Simulation summary

Cs2Na2TiTe4 (space group C222)
functional: HSE06
computed band gap: 2.07 eV

Ga1 Mo1 O3 (space group R32)
functional: r2SCAN+U+rVV10
computed band gap: 2.68 eV

tetrasodium silicate (space group P-421c)
functional: PBE
computed band gap: 3.14 eV

rhombohedral aluminum trifluoride
functional: HSE06
computed band gap: 10.52 eV
experiment: band gap 11.0 eV (approximate value)

BeCO3 (space group I41/acd)
functional: DD-r2SCANH
computed band gap: 10.86 eV

Al1 Na3 P2 (space group Ibam)
functional: HSE06
computed band gap: 2.17 eV

ordered Mg0.5Hg0.5I (space group P-3m1)
functional: HSE06
computed band gap: 3.09 eV

Cs1 Pb1 Sb1 (space group Imm2)
functional: HSE06
computed band gap: 1.08 eV

F3 O1 Os1 (space group I4/m)
functional: r2SCAN+rVV10
computed band gap: 0.13 eV

Ag3 Bi2 Cs3 (space group Cmcm)
functional: HSE06
computed band gap: 0.93 eV

Bi2 I1 Te1 (space group R-3m)
functional: HSE06
computed band gap: 0.25 eV

Ba1 La2 S4 (space group Pnma)
functional: HSE06
computed band gap: 2.76 eV

Br2 Cl1 I3 (space group Cmcm)
functional: HSE06
computed band gap: 2.36 eV

Li2MgF4 (space group Imma)
functional: HSE06
computed band gap: 9.84 eV

Bi1 Br1 Cd1 O2 (space group Cmcm)
functional: HSE06
computed band gap: 2.92 eV
experiment: Bi1 Br1 Cd1 O2 (alloy, I4/mmm): band gap 2.76 eV (nanostructure, diffuse reflectance)

PbCuF8 (space group C2/m)
functional: HSE06
computed band gap: 2.14 eV

Hf1 S3 Sn1 (space group Pnma)
functional: r2SCAN+rVV10
computed band gap: 1.26 eV

Co1 K2 O3 (space group C2/m)
functional: r2SCAN+rVV10
computed band gap: 1.01 eV

rubidium hexafluoroplumbate(IV) (space group P-3m1)
functional: HSE06
computed band gap: 5.65 eV

Cr2 Ir1 N1 (space group P63/mmc)
functional: r²SCAN
computed band gap: 0.00 eV

F4 Ge1 Ra1 (space group Aem2)
functional: HSE06
computed band gap: 5.59 eV

bismuth thioiodide (space group P3m1)
functional: r2SCAN+D4
computed band gap: 2.18 eV
experiment: BiSI (Pnma): band gap 1.51 eV (powder, diffuse reflectance)

lutetium oxide chloride (space group P4/nmm)
functional: GW (G₀W₀@r2SCAN)
computed band gap: 7.16 eV

MgHgO2 (space group R-3m)
functional: DD-r2SCANH with spin-orbit coupling
computed band gap: 3.79 eV

TbPt2B (space group P6222)
functional: PBE
remark: 4f levels left out
computed band gap: 0.00 eV

Rb2PdI5 (space group P4/mmm)
functional: r2SCAN+rVV10
computed band gap: 0.00 eV

As3 Be2 Cs1 Mn2 (space group P4mm)
functional: r²SCAN
computed band gap: 0.39 eV

Na6 O9 S2 (space group Fm-3m)
functional: HSE06
computed band gap: 4.70 eV

P1 Si1 Ta1 W3 (space group C2)
functional: r²SCAN
computed band gap: 0.00 eV

chalcopyrite CuBS2
functional: an optimally tuned hybrid with spin-orbit coupling
computed band gap: 2.94 eV
experiment: optical gap 3.61 eV (at an unstated temperature, by diffuse reflectance, on a powder)

F22 Hg1 Mo4 Na11 (space group P1)
functional: r2SCAN+U
computed band gap: 1.96 eV

I6 Rb2 Sc1 Tl1 (space group Fm-3m)
functional: HSEsol
computed band gap: 3.31 eV